DFT results

ZnP<sub>2</sub> (Pna2<sub>1</sub>, #33) by SCAN+rVV10 => hole mass (harmonic mean over directions) 0.401 m_e [experimental value: ZnP2 (P21/c): hole mass 4.27 m_e (along a, exciton reflectivity and transmission spectra)]
SrRaBr<sub>4</sub> (R-3m, #166) by TASK => hole mass (harmonic mean over directions) 1.259 m_e
alpha-cristobalite GeO<sub>2</sub>, +3% isotropic strain within the (110) plane by r2SCAN => volume 15.4 Å³/atom [experimental value: unstrained GeO2 (P42/mnm): volume 9.20 Å³/atom (diffraction)]
SnTi<sub>3</sub>C (Pm-3m, #221) by LAK => volume 15.6 Å³/atom
Hg2Mg2Se3Te (P-4m2), +1.6% biaxial strain in the (100) plane by HSE06 => lattice constant c 12.33 Å, density 5.679 g/cm³, mean distance to the nearest neighbour 2.658 Å, shortest distance from Hg to its first shell of neighbours 2.700 Å, longest distance from Hg to its first shell of neighbours 2.818 Å, strain normal to the (100) plane -1.382 %
CdI2-type SiS<sub>2</sub>, [11-20]–[0001] shear strain: +2.4% by rev-vdW-DF2 => energy relative to the unstrained cell 0.340 meV/atom, shear stress 0.246 GPa
GaIn<sub>5</sub>As<sub>2</sub>P<sub>2</sub>Sb<sub>2</sub> (C2, #5) by HISS => electron effective mass 0.06 m_e
AuSrAs (P-6m2, #187), in the SrAuP lattice by HISS => density of states within about 0.2 eV of the Fermi level 0.120 states/eV per atom
Sn<sub>2</sub>In<sub>7</sub> (P-31m, #162), -0.8% isotropic strain within the (11-20) plane by HSE06 => energy relative to the unstrained cell 0.644 meV/atom, mean in-plane stress, positive in tension -0.574 GPa
AgSiAs (R3m) by HSE06 => theoretical smallest direct gap 1.914 eV
rhombohedral FeLaO<sub>3</sub>, (0001) biaxial strain, ε<sub>∥</sub> = +2.4%, ε<sub>⊥</sub> = 0 by BEEF-vdW => theoretical band gap 0.00 eV
CdPbGeO4 (Pmc21), on the lattice of CdSnGeO4 by PBEsol => theoretical band gap 0.00 eV
TiTaSiC<sub>3</sub> (P3m1, #156) by HSE06 => volume 12.4 Å³/atom
ordered ZnSn<sub>0.5</sub>Si<sub>0.5</sub>P<sub>2</sub> (I-4, #82) by BLYP => hole mass (harmonic mean over directions) 0.193 m_e
RbNaAsH (P3m1) by PBEsol => bulk modulus 16 GPa
Ru<sub>2</sub>ZrSi (Fm-3m, #225) by r2SCAN => Poisson's ratio (Hill average) 0.295, longitudinal speed of sound in a polycrystal 6.544 km/s, transverse speed of sound in a polycrystal 3.531 km/s, elastic Debye temperature 478.4 K
AuGeAs<sub>2</sub> (C2/m, #12), -0.75% isotropic strain within the (010) plane by PET-OMat-S (machine-learned potential) (remark: without LO-TO splitting) => highest zone-center phonon 223 cm-1
ZnSc<sub>2</sub>O<sub>4</sub> (R3m, #160), pressurized to 4 GPa by rigid-ion Morse (force field) => volume 12.1 Å³/atom
ordered CaSi<sub>1.5</sub>Ge<sub>0.5</sub>O<sub>5</sub> (P-1, #2) by MACE-MPA-0+D3(BJ) (machine-learned potential) => volume 10.6 Å³/atom
Pt<sub>6</sub>W<sub>3</sub>Cr<sub>2</sub>V (C2/m, #12) by PBEsol => Poisson's ratio (Hill average) 0.262, longitudinal speed of sound in a polycrystal 5.170 km/s, transverse speed of sound in a polycrystal 2.934 km/s, elastic Debye temperature 399.3 K
TiAgGa2 (P4/mmm), on the lattice of ZrAgGa2 by HSE06 => theoretical band gap 0.00 eV
PbSrF<sub>6</sub> (R-3, #148) by SG4 => bulk modulus 7 GPa
Ca6InGaO2 (Fm-3m) by SOGGA11 => volume 24.4 Å³/atom
GeSi<sub>5</sub> (I-4m2, #119) by PET-OMAD-S (machine-learned potential) => mean lattice thermal conductivity at 300 K 47.41 W/(m K), lattice thermal conductivity across the c axis at 300 K 52.23 W/(m K), lattice thermal conductivity along the c axis at 300 K 37.76 W/(m K), mean lattice thermal conductivity at 300 K with a single isotope of each element 51.48 W/(m K)